Compound	Space group	measured	Method	Share of the lattice thermal conductivity that is tunnelling between modes at 300 K by the Boltzmann equation in r2SCAN [%]	Ratio of the best direction's lattice thermal conductivity to the worst's at 300 K by the Boltzmann equation in r2SCAN	Lattice thermal conductivity in its worst direction at 300 K by the Boltzmann equation in r2SCAN [W/(m K)]	Mean width of the phonons, as a share of their frequency, in r2SCAN with dispersion forces at 300 K [%]	Mean lattice thermal conductivity at 300 K by the Boltzmann equation in r2SCAN [W/(m K)]
SnPbTe₂	R-3m	Pb0.5Sn0.5Te (alloy, Fm-3m): thermal conductivity = 0.77 W/(m K) (295 K, less the electrons' part)	Boltzmann equation in r2SCAN+rVV10	21.19	1.03	1.10	6.6	1.12